DFT results

wurtzite carborundum, -1.5% (0001) biaxial strain by PET-MAD-S 1.6 (machine-learned potential) => energy relative to the unstrained cell 8.235 meV/atom, mean in-plane stress, positive in tension -8.712 GPa
TiWC (titanium tungsten carbide) in #119 by DFT-PBE => volume 13.0 Å³ per atom
rock-salt ZrN in Fm-3m, -3% biaxial strain in the (001) plane, other dimensions held by DFT-PBEsol (remark: without LO-TO splitting) => highest zone-center phonon frequency 589 cm⁻¹
rocksalt thallium monoiodide by DFT (LDA) => volume 39.2 Å³ per atom [expt.: TlI (Pm-3m): volume = 36.99 Å³/atom (diffraction)]
HfWC (hafnium tungsten carbide) in #156 by DFT (r2SCAN) => bulk modulus 250 GPa
ScAu2 in I4/mmm by DFT-PBEsol (remark: without LO-TO splitting) => highest zone-center phonon frequency 219 cm⁻¹
Zr$_2$NbCN$_2$ in #107 by DFT (LDA) => density of states within about 0.2 eV of the Fermi level 0.304 states/eV per atom
wurtzite indium mononitride in #186, -0.5% uniaxial strain parallel to [0001] by PBE+D4 => volume 15.6 Å³ per atom [expt.: unstrained InN (P63mc): volume = 15.39 Å³/atom (diffraction)]
intermetallic TiRh$_3$ in #221 by DFT-PBEsol (remark: without LO-TO splitting) => highest zone-center phonon frequency 224 cm⁻¹
InAlP$_2$ (indium aluminum phosphide) in #115, keeping the GaAlP$_2$ lattice by GW (G0W0 from PBEsol) => calculated band gap 1.91 eV [expt.: In0.5Al0.5P (zincblende random alloy, F-43m): smallest direct gap = 2.6 eV (film, low-temperature optical absorption)]
AgGaTe2 in I-42d by PET-OMAD-S (machine-learned potential) => volume 30.0 Å³ per atom [expt.: volume = 29.51 Å³/atom (diffraction)]
intermetallic PtCu$_2$Al in #225 by DFT-PBEsol (remark: doubtful: the cell is unstable against strain in DFT) => elastic constant C11 167.7 GPa, elastic constant C12 193.5 GPa, elastic constant C44 93.75 GPa
defect chalcopyrite cadmium selenogallate by DFT-PBEsol => elastic Debye temperature 220.2 K
Rb in Im-3m, at 6 GPa by DFT-PBEsol (remark: doubtful) => mean linear thermal expansion coefficient at 300 K 5.030 10⁻⁶/K, mean Grüneisen parameter at 300 K 0.303 [expt.: Rb (Im-3m) at ambient pressure: linear thermal expansion coefficient = 90 10⁻⁶/K (293 K); Rb (bcc, Im-3m) at ambient pressure: Grüneisen parameter = 1.1 (293 K)]
A15 V$_3$Au in #223 by DFT-PBE => density of states within about 0.2 eV of the Fermi level 1.815 states/eV per atom
titanium orthosilicate in #65 by DFT (r2SCAN) => volume 9.1 Å³ per atom
zinc-blende GaP in F-43m, +0.8% biaxial strain in the (001) plane by DFT-PBE => hole mass (harmonic mean over directions) 0.208 m_e, energy relative to the unstrained cell 1.151 meV/atom, mean in-plane stress, positive in tension 1.081 GPa [expt.: unstrained GaP (cubic, F-43m): hole mass = 0.6 m_e]
B2 MgLa in Pm-3m by DFT-PBEsol => lattice constant a 3.909 Å, density 4.538 g/cm³, mean distance to the nearest neighbour 3.385 Å [expt.: a = 3.965 Å (CsCl type, 298 K)]
Sc$_2$GaN$_3$ (scandium gallium nitride) in #164 by GW (G0W0 from PBE) => calculated smallest direct gap 3.021 eV
intermetallic Al$_3$Pt in #223 by DFT (LDA) => density of states within about 0.2 eV of the Fermi level 0.318 states/eV per atom
monteponite (cadmium monoxide), at a pressure of 8 GPa by DFT-PBE => density of states within about 0.2 eV of the Fermi level 0.032 states/eV per atom
MgZn$_2$Se$_2$Te in #156 by DFT-PBE => hole mass (harmonic mean over directions) 0.253 m_e
AlB2-type ScB2 in P6/mmm, at 5 GPa by DFT-PBEsol => change in volume -2.369 %
YCuAs$_2$ (yttrium copper arsenide) in #129 by DFT-PBEsol => density of states within about 0.2 eV of the Fermi level 0.254 states/eV per atom, shear modulus (Hill average) 57.88 GPa, Young's modulus (Hill average) 145.5 GPa, elastic constant C11 186.6 GPa, elastic constant C12 61.61 GPa, elastic constant C13 66.65 GPa
L12 YIn$_3$, -1.5% (001) biaxial strain by DFT-PBEsol => volume 23.3 Å³ per atom [expt.: unstrained YIn3 (Pm-3m): volume = 24.33 Å³/atom (diffraction)]
InBN$_2$ in #115 by DFT-PBEsol => lattice constant a 2.916 Å, lattice constant c 4.644 Å, density 6.459 g/cm³, mean distance to the nearest neighbour 1.774 Å, shortest distance from In to its first shell of neighbours 2.107 Å, longest distance from In to its first shell of neighbours 2.107 Å
ScC$_2$ (scandium carbide) in #191 by WC => density of states within about 0.2 eV of the Fermi level 0.339 states/eV per atom, mean Fermi velocity 6.480 10⁵ m/s
magnesium germanium nitride in #156, -1.5% (0001) biaxial strain by DFT-PBEsol => calculated band gap 0.38 eV [expt.: MgGeN2 (Pna21): band gap = 4.28 eV (film, optical transmittance)]
KLiTe (potassium lithium telluride) in #129 by r²SCANh => calculated smallest direct gap 3.733 eV
intermetallic NiCuRu in #156 by DFT (r2SCAN) => density of states within about 0.2 eV of the Fermi level 1.072 states/eV per atom, mean Fermi velocity 3.269 10⁵ m/s, shear modulus (Hill average) 98.36 GPa, Young's modulus (Hill average) 257.9 GPa, elastic constant C11 400.9 GPa, elastic constant C12 169.3 GPa
rocksalt lead monotelluride in #225, at a pressure of 2 GPa by DFT-PBEsol => calculated smallest direct gap 0.556 eV [expt.: PbTe (rocksalt, Fm-3m) at ambient pressure: smallest direct gap = 0.32 eV (300 K, direct)]
HgTe in F-43m by DFT-PBEsol => volume 34.6 Å³ per atom [expt.: volume = 33.50 Å³/atom (diffraction)]